Simulation summary

According to PBE, PbCu2PAs (space group No. 99) (P = 8 GPa) has a lattice parameter a of 3.629 Å, a unit cell dimension c of 7.260 Å, a mass density of 7.643 g/cm^3, a mean distance to the closest neighbouring atom of 2.467 Å, a shortest center-to-vertex distance in the P coordination polyhedron of 2.366 Å and a maximum distance from P to its first-shell neighbors of 2.366 Å. According to PBEsol, HfZrO4 (HZO) (space group No. 7) has a shortest center-to-vertex distance in the O coordination polyhedron of 2.031 Å and a maximum distance from O to its first-shell neighbors of 2.245 Å. According to LDA, LiSb (space group No. 123) has a D(E) averaged from about 0.2 eV below to about 0.2 eV above E_F of 0.286 states/eV per atom and a mean Fermi speed of 13.40 10⁵ m/s. According to SevenNet-l3i5 (machine-learned potential), CdBeSeTe (space group No. 38) has an average volume per atom of 23.3 A^3/atom. At the PBEsol level, Pt3Zn3Si2 (space group No. 47) shows a lattice parameter a of 3.917 Å, a b lattice parameter of 3.989 Å, a unit cell dimension c of 7.147 Å, a mass density of 12.46 g/cm^3, a mean distance to the closest neighbouring atom of 2.632 Å and a shortest center-to-vertex distance in the Si coordination polyhedron of 2.613 Å. According to optB88-vdW, rock salt cadmium(II) sulfide (space group No. 225) has a θ_D from elastic constants of 305.3 K. Measurements on CdS (wurtzite, P63mc) find a Debye temperature of 219.32 K (from elastic constants). According to HSE06@PBE, Ge3Br2I4 (space group No. 164) (under biaxial strain of -1% in the (0001) plane) has a calculated smallest direct gap of 1.898 eV. At the PBE level, TiZrBa2O6 (space group No. 225) (under biaxial strain of -0.8% in the (110) plane) shows a calculated energy gap of 2.20 eV. In the lab, unstrained TiZrBa2O6 (alloy, Pm-3m) shows a band gap of 3.3 eV (diffuse reflectance). At the PBE+U level, AlNiBa2F9 (space group No. 4) shows a magnetic moment of 0.15 Bohr magnetons per atom. According to r2SCAN, T1-phase NaNbO3 (space group Cmcm) has a formation energy per atom of -2.79 eV/atom. As measured, NaNbO3 (Pbcm) has a formation enthalpy of -1315.9 kJ/mol (298 K). At the LDA level, MnFe2Ga (space group I4/mmm) shows a magnetic moment of 0.00 Bohr magnetons per atom. According to LDA, Pd6PtFe (space group No. 123) has a magnetic moment of 0.59 Bohr magnetons per atom.